* BaRhTeO6 in P312, no. 149, (11-20) surface plane, 10.5 Å thick film: PBEsol calculated band gap 0.69 eV
* BaSr2LaRuZnO8 in Amm2, no. 38: PBEsol calculated band gap 0.53 eV
* Y2Cu3Al2 in C2/m: GAM calculated band gap 0.00 eV
* CrPdAs in Pnma, no. 62: r²SCAN calculated band gap 0.00 eV
* TiSe in P-6m2, no. 187: HSE06 calculated band gap 0.00 eV
* cubic Ba2CaWO6, (110) surface plane, 5.9 Å thick film: HSE06 calculated band gap 3.78 eV [experimental value: bulk Ba2CaWO6 (I4/m): band gap 3.6 eV (powder, diffuse reflectance)]
* BaTaSe3 in P63/mmc, no. 194, (10-10) surface plane, 18.4 Å thick film: r²SCAN calculated band gap 0.00 eV
* NbCu2 in P6/mmm, no. 191, (11-20) surface plane, 8.5 Å thick film: HSE06 calculated band gap 0.00 eV
* Ni5AlAs in P4/mmm, no. 123: PBEsol calculated band gap 0.00 eV
* MoRuGe4 in P21/m, no. 11, (010) surface plane, 5.2 Å thick film: BEEF-vdW calculated band gap 0.00 eV
* FrK2NbO4 in I-42m, no. 121, (100) surface plane, 9.7 Å thick film: HSE06 calculated band gap 4.13 eV
* Ba2Ag2Sn in C2/c, no. 15, (010) surface plane, 12.6 Å thick film: r²SCAN+D3(BJ) calculated band gap 0.00 eV